[PBE+D3(BJ)] body-centered cubic magnesium: V/N = 22.4 A^3/atom [experimental value: Mg (P63/mmc): volume 23.24 Å³/atom (diffraction)]
[GFN1-xTB (tight binding)] Pb4SSe2Te in Pmm2, -1.5% biaxial strain in the (001) plane: V/N = 27.8 A^3/atom
[PBEsol] ScInN2 in R-3m, +4.5% uniaxial strain along [1-100]: V/N = 12.3 A^3/atom
[PET-OMAD-S+D3(BJ) (machine-learned potential)] Cd3Se2Te in Cmc21, -2.4% uniaxial strain along [100]: V/N = 28.8 A^3/atom
[r2SCAN+D3(BJ)] zinc-blende GaN in F-43m, at 4.5 GPa: V/N = 11.4 A^3/atom [experimental value: GaN (P63mc) at ambient pressure: volume 11.52 Å³/atom (diffraction)]
[PET-OMAD-S (machine-learned potential)] cuprite-type silver oxide: V/N = 17.4 A^3/atom [experimental value: volume 17.50 Å³/atom (diffraction)]
[PET-OMat-S+D3(BJ) (machine-learned potential)] BST50 (BaSrTi2O6) in R3m, +2% biaxial strain in the (0001) plane: V/N = 13.0 A^3/atom
[PBE] AgFOSr in P4/nmm, at 2 GPa: V/N = 15.6 A^3/atom